{"formula": "NaAlSi2O6 jadeite", "xc": "DFT (LDA)", "calculated E_g (direct) [eV]": 5.245}
{"formula": "hexagonal ordered W0.75Mo0.25Te2", "sg": "P-6m2", "xc": "DFT (LDA)", "calculated E_g (direct) [eV]": 0.894}
{"formula": "rhombohedral Tl3AsS3", "sg": "R3m", "case": "under 0.5 GPa", "xc": "GW (G0W0 from PBEsol)", "calculated E_g (direct) [eV]": 1.159}
{"formula": "tetragonal Ba2ZrSnO6", "sg": "P4/mmm", "case": "under 3 GPa", "xc": "GLLB-SC", "calculated E_g (direct) [eV]": 5.825, "experiment": "BaZr0.5Sn0.5O3 (alloy, Pm-3m) at ambient pressure: band gap 4.2 eV (UV-vis diffuse reflectance at room temperature)"}
{"formula": "SnO2", "sg": "P3221", "xc": "DFT (PBEsol)", "calculated E_g (direct) [eV]": 1.819, "experiment": "SnO2 (rutile, P42/mnm): band gap 3.5 eV"}
{"formula": "monoclinic GeSi2N4", "sg": "Pm", "case": "+1.6% strain along [001], no Poisson relaxation", "xc": "DFT (PBEsol)", "calculated E_g (direct) [eV]": 3.578}
{"formula": "Ga2SeS", "sg": "P-3m1", "xc": "HSE06@PBE", "calculated E_g (direct) [eV]": 2.012}
{"formula": "tetragonal HfSF2", "sg": "P4/mmm", "xc": "hybrid DFT (HSE06)", "calculated E_g (direct) [eV]": 2.623}